- cubic RhCr3 (Pm-3m, cubic): HSE12 calculated band gap 0.00 eV; vs experiment: RhCr3 (A15, Pm-3n): band gap = 0 eV (a metal, no gap)
- rhombohedral RuLaBa2O6 (R-3, rhombohedral), uniaxial [0001] strain of +1%: hybrid DFT (HSE06) (remark: not the ground state) mean transverse strain -0.340 %
- β-AgMgSb: CHGNet 0.3.0 (machine-learned potential) volume 22.8 Å³/atom; vs experiment: AgMgSb (I-4c2): volume = 22.27 Å³/atom (diffraction)
- monoclinic InSb3P2As2 (Cm, monoclinic), in the unit cell of InGa3P2As2: DFT (r2SCAN) lowest optical phonon at the zone centre (negative if imaginary) 30.68 cm⁻¹
- tetragonal Ru2ScP2 (I4/mmm, tetragonal): DFT (r2SCAN) volume 14.7 Å³/atom
- tetragonal In2ZnHf (P4/mmm, tetragonal): hybrid DFT (HSE06) volume 19.9 Å³/atom
- rhombohedral Bi2Ag3K3 (R-3m, rhombohedral): DFT (r2SCAN) lattice constant a 6.198 Å, lattice constant c 23.17 Å, density 5.552 g/cm³, mean distance to the nearest neighbour 3.147 Å, mean distance from Bi to its 3 nearest neighbours 2.810 Å
- tetragonal Zn2PtTa (P4mm, tetragonal): DFT (r2SCAN) density of states within about 0.2 eV of the Fermi level 0.287 states/eV per atom, mean Fermi velocity 5.923 10⁵ m/s, Drude plasma energy (mean over directions) 4.618 eV, Drude plasma energy (in the basal plane) 4.504 eV, Drude plasma energy (along c) 4.839 eV, resistivity times mean free path, ρλ (mean over directions) 17.08 10⁻¹⁶ Ω m²
- cubic Cu5Nb (F-43m, cubic): MACE-MPA-0 (machine-learned potential) longitudinal speed of sound in a polycrystal 5.074 km/s, transverse speed of sound in a polycrystal 2.583 km/s, elastic Debye temperature 365.2 K
- trigonal Mo3SSe5 (P3m1, trigonal): rVV10 volume 20.7 Å³/atom
- tetragonal Mg2SrH6 (P4/mmm, tetragonal), at 4 GPa: N12 static permittivity 8.4
- hexagonal GaNb4GeC2 (P-6m2, hexagonal): DFT (PBEsol) volume 14.1 Å³/atom
- rhombohedral ordered Sc0.4In0.2Al0.4N (R3m, rhombohedral): DFT (r2SCAN) volume 10.4 Å³/atom
- half-Heusler SnIrNb: N12-SX calculated band gap 1.37 eV
- monoclinic Sb2OSTe (C2/m, monoclinic): r2SCAN+D3(BJ) volume 24.8 Å³/atom
- monoclinic SnCd2Cs2Te4 (C2/m, monoclinic): HISS calculated band gap 1.66 eV
- orthorhombic La4O4TeS (Cmmm, orthorhombic): DFT-LDA hole mass (harmonic mean over directions) 0.597 m_e
- B11 CuTi, (110)-plane biaxial strain: +1.5%: r2SCAN-L density of states within about 0.2 eV of the Fermi level 0.626 states/eV per atom, mean Fermi velocity 3.705 10⁵ m/s, energy relative to the unstrained cell 4.851 meV/atom, mean in-plane stress, positive in tension 3.670 GPa
- orthorhombic RhIr3Ti2Ta2 (Fmmm, orthorhombic): DFT-LDA (remark: doubtful: it includes the strain energy of another functional's geometry) energy of formation -0.67 eV/atom
- monoclinic Sn3Pb7 (C2/m, monoclinic), in the unit cell of In7Sn3: HSEsol (remark: doubtful) density of states within about 0.2 eV of the Fermi level 0.372 states/eV per atom
- rhombohedral GaB3N3P (R3m, rhombohedral): HSE12s volume 8.6 Å³/atom
- trigonal ordered Zr0.5Hf0.5NbN2 (P3m1, trigonal): MACE-MPA-0 (machine-learned potential) (remark: without LO-TO splitting) top optical phonon 621 cm-1
- BaZnGaSn2 (I-4m2): DFT-LDA (remark: doubtful: it includes the strain energy of another functional's geometry) energy of formation -0.42 eV/atom
- tetragonal CuNi2Pt3 (P4/mmm, tetragonal): MS0 net moment 0.49 μB/atom
- cubic W2VNb (F-43m, cubic): hybrid DFT (HSE06) lowest optical phonon at the zone centre (negative if imaginary) 181.8 cm⁻¹
- monoclinic Sc6As2PSb3 (C2/m, monoclinic): DFT (PBEsol) mean distance from the Sc site to its 6 nearest neighbours 2.792 Å
- tetragonal ZnRu4La2Ge3 (P-4m2, tetragonal): hybrid DFT (HSE06) calculated band gap 0.00 eV
- orthorhombic Mo3Nb2Ti (Cmm2, orthorhombic), (100)-plane biaxial strain: +1.2%: DFT (r2SCAN) density of states within about 0.2 eV of the Fermi level 1.004 states/eV per atom, energy relative to the unstrained cell 5.043 meV/atom, mean in-plane stress, positive in tension 3.861 GPa
- orthorhombic CuAuSc (Cmcm, orthorhombic), in the unit cell of ScNiCu: DFT (PBEsol) phonon-limited resistivity at 300 K 12.0 μΩ cm
- tetragonal ordered CuAl0.5Ga0.5Te2 (I-4, tetragonal): DFT (PBEsol) calculated smallest direct gap 0.660 eV; vs experiment: CuAl0.5Ga0.5Te2 (alloy, I-42d): band gap = 1.45 eV (nanostructure)
- Ga7AsSb6 (R3m): PET-MAD-S 1.6 (machine-learned potential) (remark: metallic, and in good metals electrons carry most of the heat; the lattice part leaves out scattering by electrons, so may be too high) lowest optical phonon at the zone centre (negative if imaginary) 27.36 cm⁻¹, mean lattice thermal conductivity at 300 K 22.37 W/(m K), lattice thermal conductivity across the c axis at 300 K 23.51 W/(m K), lattice thermal conductivity along the c axis at 300 K 20.08 W/(m K), mean lattice thermal conductivity at 300 K with a single isotope of each element 22.74 W/(m K)
- tetragonal MoZnSr2O6 (I4/m, tetragonal): DFT (PBEsol) volume 12.2 Å³/atom; vs experiment: volume = 12.46 Å³/atom (diffraction)